DFT results

compound  space group  system  functional  remark  result  expt.
HfTi₂C₂  Immm, #71  -  r²SCAN+SOC  -  DOS near E_F (about ±0.4 eV) 0.475 states/eV per atom  -
V₅Cr₃  R32, #155  -  LDA (VWN)  -  DOS near E_F (about ±0.4 eV) 1.228 states/eV per atom  -
CsVSSe₂  P1̄, #2  -  LDA  -  DOS near E_F (about ±0.4 eV) 0.352 states/eV per atom; degree of spin polarisation around E_F -8.76 %; maximum local spin moment 0.410 μB  -
Sn₇Ge₆PbSi₂  Pm, #6  -  TM  -  DOS near E_F (about ±0.4 eV) 0.103 states/eV per atom  -
NbN  P6̄2m, #189  -  LDA  -  DOS near E_F (about ±0.4 eV) 0.173 states/eV per atom  -
CaMgScAg3  I4/mmm  -  LDA  -  DOS near E_F (about ±0.4 eV) 0.617 states/eV per atom  -
Hf₂Zr₃TiN₆  P6̄2m, #189  -  HSE06  -  DOS near E_F (about ±0.4 eV) 0.231 states/eV per atom  -
HfZr2N  C2  -  r2SCAN  -  DOS near E_F (about ±0.4 eV) 0.568 states/eV per atom; ω_max(Γ) of the simulation cell 505.6 cm⁻¹; E_mix (ref. Hf₃N and Zr₃N, both P6322) 1.598 meV/atom  -
Pb₂GeSiS₈  C2/m, #12  -  SCAN+rVV10  -  DOS near E_F (about ±0.4 eV) 0.338 states/eV per atom  -
KRbAuBr3Cl  Pm  -  r²SCAN+rVV10  -  DOS near E_F (about ±0.4 eV) 0.305 states/eV per atom  -
Pd₄Cu₂InSn  Cmmm, #65  -  PBEsol  -  DOS near E_F (about ±0.4 eV) 0.311 states/eV per atom; G_H 54.38 GPa; Young's modulus E in the Hill approximation 147.1 GPa; ω_max(Γ) of the simulation cell 218.4 cm⁻¹; E_mix (ref. Pd₂CuIn and Pd₂CuSn, both I4/mmm) -5.464 meV/atom; Poisson's ratio ν_H in the Hill approximation 0.353  -
PdAuSn₄  P4/mmm, #123  -  PBEsol  -  DOS near E_F (about ±0.4 eV) 0.459 states/eV per atom  -
HfSnSe₂Te₂  C2/m, #12  -  r²SCAN+D3(BJ)  -  DOS near E_F (about ±0.4 eV) 0.154 states/eV per atom  -
Mn₃GaN  P4/mmm, #123  -  PBEsol  not the ground state  DOS near E_F (about ±0.4 eV) 0.928 states/eV per atom; maximum local spin moment 1.532 μB  Mn3GaN (cubic, Pm-3m): ordered moment = 2.34 μB (for Mn, 4.2 K)
Cu4Ag4Ge  I4/mmm  -  vdW-DF-cx  -  DOS near E_F (about ±0.4 eV) 0.280 states/eV per atom; E_mix (ref. Cu₈Ge and Ag₈Ge, both I4/mmm) 104.1 meV/atom  -
YZr₃Al₈  R3m, #160  -  HSE06  -  DOS near E_F (about ±0.4 eV) 0.305 states/eV per atom  -
Ga7PBi6  I-4m2  -  BEEF-vdW  -  DOS near E_F (about ±0.4 eV) 0.170 states/eV per atom  -
rocksalt TaC  -  -  PBEsol  -  DOS near E_F (about ±0.4 eV) 0.310 states/eV per atom  -
FeIr4  I4/m  -  LDA  not the ground state  DOS near E_F (about ±0.4 eV) 1.118 states/eV per atom; degree of spin polarisation around E_F 1.02 %; maximum local spin moment 2.190 μB  -
AlSe  Fm3̄m, #225  -  SOGGA  -  DOS near E_F (about ±0.4 eV) 0.416 states/eV per atom; ω_max(Γ) of the simulation cell 188.6 cm⁻¹  -
InGeSn4Te6  C2/m  -  r2SCAN  -  DOS near E_F (about ±0.4 eV) 0.234 states/eV per atom; ω_max(Γ) of the simulation cell 136.2 cm⁻¹  -
4Hb-TaS₂  P6₃/mmc, #194  (112̄0)-plane biaxial strain: -2.25%  rVV10  -  DOS near E_F (about ±0.4 eV) 0.533 states/eV per atom; E_strained − E_unstrained 7.856 meV/atom; average in-plane stress (tensile positive) -2.966 GPa  -
Ag2PbSeTe2  Cmc21  -  mBEEF  -  DOS near E_F (about ±0.4 eV) 0.479 states/eV per atom  -
eta-Mn3N2  I4/mmm  +3% biaxial strain in the (001) plane  AM05  -  DOS near E_F (about ±0.4 eV) 0.465 states/eV per atom; maximum local spin moment 3.325 μB  unstrained Mn3N2 (I4/mmm): ordered moment = 3.4 μB (for Mn, 11 K, neutron powder diffraction)